{"compound": "orthorhombic SiS2", "space_group": "Ibam", "method": "DFT-PBEsol", "ΔEf [eV per atom]": -0.66, "lab value": "formation enthalpy -250 kJ/mol (298 K, thermochemical tables)"}
{"compound": "Na2Be4(B2O5)(BO3)2", "space_group": "P1", "system": "at the r2SCAN geometry", "method": "DFT-HSE06", "calculated Eg (direct) [eV]": 6.86}
{"compound": "MnPt", "space_group": "P4/mmm", "method": "optB86b-vdW", "Mn spin moment [μB]": 3.62, "lab value": "ordered moment 4.3 μB (powder, for Mn, 295 K, neutron diffraction)"}
{"compound": "alunite (KAl3(SO4)2(OH)6)", "method": "HSE06+D3", "cell length a [angstrom]": 6.950, "lattice constant c [angstrom]": 17.019, "lab value": "a = 6.982, c = 17.32 Å (alunite)"}